gray tin (tin) (+2% [111] uniaxial strain) was studied in PW91+SOC, where its density of states within about 0.2 eV of the Fermi energy equals 0.076 states/eV per atom.
D022 vanadium trialuminide was studied in r2SCAN meta-GGA, where its volume per atom equals 14.4 A^3/atom.
YSn₃ (Pm3̄m) (cell parameters taken from YIn₃) was studied in GGA-PBEsol, where its lowest q = 0 optical phonon frequency ν_opt (minus sign if imaginary) equals 84.68 cm-1, its electron-phonon coupling constant λ equals 0.845 and its electron mean free path at 300 K equals 5.504 nm.
Ta₂Co (I4/mcm) was studied in GGA-PBEsol, where its unit-cell parameter a equals 6.059 Å, its lattice parameter c equals 4.922 Å, its mass per unit volume equals 15.47 g/cm^3 and its average nearest-neighbor distance ⟨d_NN⟩ equals 2.544 Å. Experimentally, it has a = 6.116, c = 4.969 Å (diffraction).